Computed values

LAK run on CrF2 (P21/c, monoclinic) finished: spin magnetic moment μS on the chromium atom = 3.12 μ_B; vs measured: ordered moment = 3.96 μB (distorted rutile, for Cr)
LDA run on cubic NaClO3 finished: B0 = 38 GPa; vs measured: bulk modulus = 25.9 GPa (single crystal, 298 K, from single-crystal elastic constants)
PBE run on D024 HfPd3 finished: cell volume per atom = 16.1 Å³ per atom; vs measured: volume = 15.57 Å³/atom (diffraction)
rVV10 run on pyrite-type RuSe2 finished: lattice parameter a = 6.084 angstrom; vs measured: a = 5.93 Å (C2 (pyrite type), diffraction)